Calculated properties

According to r²SCAN+rVV10, La₄NTeSe₂ (Cmcm) has a R at λ = 450 nm of 20 %, a R at λ = 550 nm of 17 %, a R at λ = 633 nm of 20 % and a R at λ = 650 nm of 21 %.
At the r2SCAN level, Mg6PdBi2 (P-62m) shows an E_form of -0.34 eV/atom.
At the r2SCAN level, CaNi₄Al₈ (I4/mmm) shows an incompressibility of 126 GPa.
According to r2SCAN, Ba₃InAlGe₂ (Imm2) has an E_form of -0.62 eV/atom.
According to r2SCAN, Co₅RuGa₆ (Cmmm) has a Co–Ga nearest-neighbor distance of 2.46 Å and a Ru–Ga nearest-neighbor distance of 2.52 Å.
At the r2SCAN level, ordered Ba₀.₅Sr₀.₂₅Ca₀.₂₅ (P2/m) shows a V/N of 57.5 Å³ per atom.
At the r2SCAN level, Ba₂Au₄GaGe₃ (P4̄m2) shows a modulus of elasticity in shear of 31.3 GPa, a modulus of elasticity of 82.2 GPa, a Poisson's ratio of 0.31, a calculated density of 9.88 g/cm^3, a bulk modulus B of 73.8 GPa and a universal anisotropy factor AU of 0.43.
According to r²SCAN+rVV10 shifted to the HSE06 gap, K₂SnBr₆ (potassium hexabromostannate(IV)) (P4/mnc) has a calculated absorption threshold measured from the band-gap energy of 0.24 eV, a direct-transition absorption onset at α = 10 × 10⁴ cm⁻¹ of 3.41 eV, an α_dir(589 nm) of 0.00 per μm and a theoretical maximum power conversion efficiency of a 0.5 μm thick solar cell from direct absorption of 5.7 %.
At the r²SCAN+rVV10 level, Ag2SbBr6 (Pnnm) shows an occupied Br 4p band centre relative to EF of -2.52 eV.
According to r²SCAN+U, ScNpMoO6 (P42nm) has an E_form of -2.97 eV/atom.
According to HSE06, Fe2P-type Pt2Ge (P-62m) has a calculated electronic band gap of 0.00 eV.
At the r2SCAN level, WFeCo (Imma) shows an imaginary part of the interband dielectric function at 3 eV of 23 and an imaginary part of the interband dielectric function at 5 eV of 11.
According to r2SCAN, BaSnPoO₆ (P312) has a me* (DOS) of 0.61 m0, an electron effective density of states (Nc) at 300 K of 1.2e+19 cm⁻³, an energy separation to the next conduction band of 3.66 eV, a hole mass of 5.1 m0, a mh* (DOS) of 20 m0 and a hole effective density of states (Nv) at 300 K of 2.2e+21 cm⁻³.
At the r2SCAN level, Eu₂MgH₆ (P3̄m1) shows a B/G of 1.21, a longitudinal sound velocity vL of 4.48 km s⁻¹, a shear wave velocity of 2.81 km s⁻¹, an average elastic wave velocity vm of 3.10 km s⁻¹, a TD of 410 K and a minimum lattice contribution to the thermal conductivity of 1.1 W m⁻¹ K⁻¹.
At the r²SCAN+rVV10 level, ordered Ba₀.₅Ca₀.₅Te (R3m) shows an E_form of -1.94 eV/atom.
According to r²SCAN+rVV10, UP2S6 (P42/m) has a calculated density of 3.59 g/cm^3.
At the r2SCAN level, PrScSi (I4/mmm) shows a non-4f contribution to the total magnetic moment of 1 μB per formula unit, a magnetization excluding 4f moments of 0.16 T and a percent spin polarization at the Fermi level excluding 4f moments of 47.
At the r2SCAN level, NaCuSc₂Se₄ (Cmcm) shows a r2SCAN band gap without spin-orbit coupling of 0.76 eV.
At the r²SCAN+U+rVV10 level, K6FeBr8 (I4/mmm) shows an in-plane (ab) electron effective mass of 30 m0.
According to r2SCAN, CdReO4Br (C2/m) has a calculated electronic band gap of 2.86 eV.
According to r²SCAN+rVV10 shifted to the HSE06 gap, ordered CaTe₀.₅Se₀.₂₅S₀.₂₅ (P2/m) has a calculated absorption threshold measured from the band-gap energy of 0.93 eV, a direct-transition absorption onset at α = 10 × 10⁴ cm⁻¹ of 3.52 eV, an α_dir(589 nm) of 0.00 per μm and a theoretical maximum power conversion efficiency of a 0.5 μm thick solar cell from direct absorption of 2.3 %.
According to r²SCAN+rVV10, C26H22N4O2 (P-1) has a V/N of 9.2 Å³ per atom.
According to r2SCAN, Ba₂CaPd (Pnna) has a DOS at the Fermi level of 0.43 per eV per atom.
At the r²SCAN+rVV10 level, La4GeAsS2 (P2/m) shows a V/N of 27.8 Å³ per atom.
At the r2SCAN level, La2YCoSn (P4/mmm) shows a total DOS at the Fermi energy calculated with SOC of 0.52 per eV per atom.
According to HSE06, MnWO₄ (manganese(II) tungstate) (P2₁/c) has a largest absolute integrated magnetization in any Mn atomic sphere of 4.17 μ_B. Experimentally, MnWO4 (P2/c) has an ordered moment of 4.6 μB (for Mn, at a low temperature, by neutron powder diffraction, on a polycrystal).
At the r2SCAN level, CaZn₂Ga₂ (I4/mmm) shows a R at λ = 450 nm of 52 %, a R at λ = 550 nm of 61 %, a R at λ = 633 nm of 62 % and a R at λ = 650 nm of 62 %.
At the r2SCAN level, Y8Pd24Al (Pm-3m) shows a 400–700 nm absorption cross section per volume of a sphere in water in the small-particle limit of 11 μm²/μm³ and a 700–1350 nm absorption cross section per volume of a sphere in water in the small-particle limit of 3.5 μm²/μm³.
At the r²SCAN+rVV10 shifted to the HSE06 gap level, Bi₂Sn₂Se₅ (P3̄m1) shows a long-wavelength limit of the optical refractive index n∞ of 4.79, an electronic part of the relative permittivity (εel) of 22.9, a real refractive index (589 nm) of 5.58, an optical birefringence (λ → ∞) of 0.176, a Δn(589 nm) of 0.842 and a direct-transition absorption onset at α = 1 × 10⁴ cm⁻¹ of 0.81 eV.
At the r2SCAN level, Nb₂WMn (Fm3̄m) shows a Nb–Mn nearest-neighbor distance of 2.76 Å and a Nb–W nearest-neighbor distance of 2.76 Å.
According to r2SCAN, Y₂Ni₅Cu₅ (Pmmm) has an imaginary part of the interband dielectric function at 3 eV of 9.9 and an imaginary part of the interband dielectric function at 5 eV of 5.8.
At the r2SCAN level, FeRu₃ (Pmmn) shows a volume scaling exponent of the magnetic moment of 1.79 and a bulk modulus B of 268 GPa.